First-principles data

Within r²SCAN, Sc3In(AsO4)4 in P-4m2 is found to have a V/N of 11.7 A^3/atom.
Na8GaAl4HSi6BO26F in P1 was studied in r²SCAN, where its V/N equals 13.3 A^3/atom.
Within r²SCAN, Tl2Ba3O4 in R-3m is found to have a V/N of 22.5 A^3/atom.
NaInP2S6 in R3 was studied in r²SCAN+rVV10, where its V/N equals 22.1 A^3/atom.
ThAu2Si2 in I4/mmm was studied in r²SCAN, where its V/N equals 19.1 A^3/atom.
Mg2Si in Fm-3m was studied in r²SCAN, where its V/N equals 21.2 A^3/atom. When Mg2Si (Fm-3m) is measured, the volume is 21.34 Å³/atom (diffraction).
YHfSb in P4/nmm was studied in r²SCAN, where its V/N equals 25.0 A^3/atom.
Within r²SCAN+rVV10, Li2NdAgOTeS in Pmmn is found to have a V/N of 19.1 A^3/atom.